| Compound | Symmetry | System | Method | Remark | Result | measured |
|---|---|---|---|---|---|---|
| Ba-Ca-Au-Bi compound BaCaAuBi | #216 | - | PET-OMAD-S (machine-learned potential) | - | mean atomic volume 30.6 A^3/atom | - |
| ordered Ge$_{0.5}$Sn$_{0.5}$S$_{0.5}$Te$_{0.5}$ | #12 | - | HSE06 | - | ΔH$_{f}$ -0.17 eV per atom | - |
| Sn3GeSi | R3m | - | HSEsol | - | theoretical electronic band gap 0.00 eV | - |
| Rh-Ag compound RhAg | #221 | - | rVV10 | - | theoretical electronic band gap 0.00 eV | - |
| ordered Ti$_{0.5}$Zr$_{0.5}$C | #166 | - | MACE-MPA-0 (machine-learned potential) | - | mean atomic volume 11.8 A^3/atom | - |
| AgGeSeS$_{2}$ | #12 | +3% biaxial strain in the (001) plane | r2SCAN+D3(BJ) | - | lowest optical-branch frequency at the BZ center (negative for an imaginary mode) 28.11 1/cm | - |
| ordered Mg$_{0.2}$Cd$_{0.8}$Te | #119 | - | PBEsol | - | theoretical minimum vertical band gap 0.936 eV | - |
| cesium sodium selenide (CsNaSe) | #129 | - | GAM | - | mean atomic volume 36.4 A^3/atom | volume = 33.56 Å³/atom (diffraction) |
| Hf3NbGa2N2 | P3m1 | - | SevenNet-0 (machine-learned potential) | - | mean atomic volume 15.4 A^3/atom | - |
| magnesium silver titanium selenide (MgAg$_{2}$TiSe$_{4}$) | #82 | +0.75% shear strain between [110] and [001] | r2SCAN | - | lowest optical-branch frequency at the BZ center (negative for an imaginary mode) 27.01 1/cm | - |
| yttrium gold silicide (YAu$_{2}$Si$_{2}$) | #139 | +6.75% shear strain between [110] and [001] | HSE06 | - | theoretical electronic band gap 0.00 eV | - |
| zirconium copper phosphide (Zr$_{2}$CuP) | #38 | - | GAM | - | ΔH$_{f}$ -0.62 eV per atom | - |
| In3AlAs3Sb | Pmm2 | - | CHGNet 0.3.0 (machine-learned potential) | - | mean atomic volume 29.1 A^3/atom | - |
| B11 TiAu | P4/nmm | +2.4% uniaxial strain along [001], other dimensions held | r2SCAN+SOC | - | theoretical electronic band gap 0.00 eV | - |
| CdSnSeO6 | P312 | - | RPA@r2SCAN | - | ΔH$_{f}$ -1.21 eV per atom | - |
| tetragonal BaTiO$_{3}$ | #99 | - | LDA | - | average ε$_{∞}$ 6.066; static refractive index n(0) averaged over directions 2.463; n$_{e}$ − n$_{o}$ -0.185 | electronic permittivity = 5.76 (square of refractive index), refractive index = 2.4 (average index), size of the birefringence = 0.064 (single crystal, at 600 nm) |
| Pd-Sn compound Pd$_{5}$Sn | #155 | - | PBEsol | - | mean atomic volume 15.3 A^3/atom | - |
| Li$_{3}$SbSe$_{4}$ | #121 | - | PBEsol | - | ΔH$_{f}$ -0.73 eV per atom | - |
| ordered Ba$_{0.5}$Ca$_{0.5}$ZnGa | #164 | - | PET-OMat-S (machine-learned potential) | - | lowest optical-branch frequency at the BZ center (negative for an imaginary mode) 55.02 1/cm | - |
| ordered Mg$_{0.25}$Cd$_{0.75}$Te$_{0.75}$S$_{0.25}$ | #8 | - | HSEsol | - | theoretical electronic band gap 1.87 eV | - |
| MgPd2Sn | Fm-3m | - | PET-OMat-S (machine-learned potential) | - | lowest optical-branch frequency at the BZ center (negative for an imaginary mode) 88.59 1/cm | - |
| MgCdZn3Se5 | R3m | - | SevenNet-0 (machine-learned potential) | - | lowest optical-branch frequency at the BZ center (negative for an imaginary mode) 28.58 1/cm | - |
| HgPb$_{2}$I$_{2}$Cl$_{2}$ | #8 | - | vdW-DF-cx | doubtful: it includes the strain energy of another functional's geometry | ΔE$_{mix}$ vs. C2/m HgPb$_{2}$Cl$_{4}$ and C2/m HgPb$_{2}$I$_{4}$ -5.940 meV/atom | - |
| Mg-In compound Mg$_{7}$In | #225 | - | r2SCAN | - | lattice parameter a 8.976 Å; density 2.617 g cm⁻³; ⟨d$_{NN}$⟩ 3.174 Å | - |